Computed values

Compound, Space group, System, expt., Functional, Remark, Result
InN, -, -, "InN (F-43m): highest zone-centre phonon 457 cm⁻¹ (film, Raman scattering)", HSE06+D3, without LO-TO splitting, highest Γ-point phonon frequency 609 cm-1
tetragonal LiYF4, -, -, band gap 10.5 eV, DFT (r2SCAN), -, computed energy band gap 8.89 eV
empressite (AgTe), -, -, -, hybrid DFT (HSE06), -, formation energy per atom -0.13 eV/atom
MoI2, "Cmce, orthorhombic", -, -, RPBE, it relaxed far from the starting structure, net magnetic moment μ 0.00 μB per atom
K2NiF4-type Sr2RuO4, -, -, -, rVV10, -, formation energy per atom -2.33 eV/atom
cubic perovskite TlMnCl3, Pm-3m, -, -, B3LYP, -, computed energy band gap 5.31 eV
orthorhombic perovskite SrZrO3, "Pnma, orthorhombic", -, volume 13.79 Å³/atom (diffraction), revPBE+D3, -, atomic volume 13.9 A^3/atom
zircon-type YbVO4, -, -, "a = 7.043, c = 6.247 Å", hybrid DFT (HSE06), -, lattice constant a 7.053 angstrom; c 6.224 angstrom
cotunnite-type CaH2, "Pnma, orthorhombic", -, "volume 12.25 Å³/atom (150 K, diffraction)", DFT-PBE, -, atomic volume 11.8 A^3/atom
hcp Y, -, -, "a = 3.65, c = 5.73 Å (hcp, 298 K)", r2SCANh, -, lattice constant a 3.646 angstrom; c 5.907 angstrom
orthorhombic Al2W3O12, -, -, -, "PET-OMAD, harmonic, on a structure that the potential relaxed and DFT didn't", without LO-TO splitting, highest Γ-point phonon frequency 1032 cm-1
calcite-type NiCO3, -, -, "a = 4.598, c = 14.723 Å (calcite type, 299 K, X-ray diffraction)", optB88-vdW, -, lattice constant a 4.622 angstrom; c 14.655 angstrom
MnPd, Pm-3m, -, -, vdW-DF3-opt2, -, formation energy per atom -0.27 eV/atom
CaFeSi2O6, C2/c, -, "shear modulus 61 GPa (hedenbergite, single crystal, 298 K, isotropic average)", B3LYP, -, isotropic modulus of rigidity 37.0 GPa; tensile modulus (isotropic) 98.4 GPa; Poisson's ratio (polycrystalline average) 0.331; c11 182 GPa; c12 69.7 GPa; c13 55.9 GPa
olivine-type BeAl2O4, -, on the r2SCAN structure, "band gap 9.0 eV (single crystal, 300 K, estimate from VUV reflection and luminescence excitation spectra)", r2SCAN0, -, computed energy band gap 9.67 eV
calciotantite (CaTa4O11), -, -, -, HSEsol, "of the electrons alone, at long wavelengths", refraction index 2.10; optical anisotropy Δn 0.0615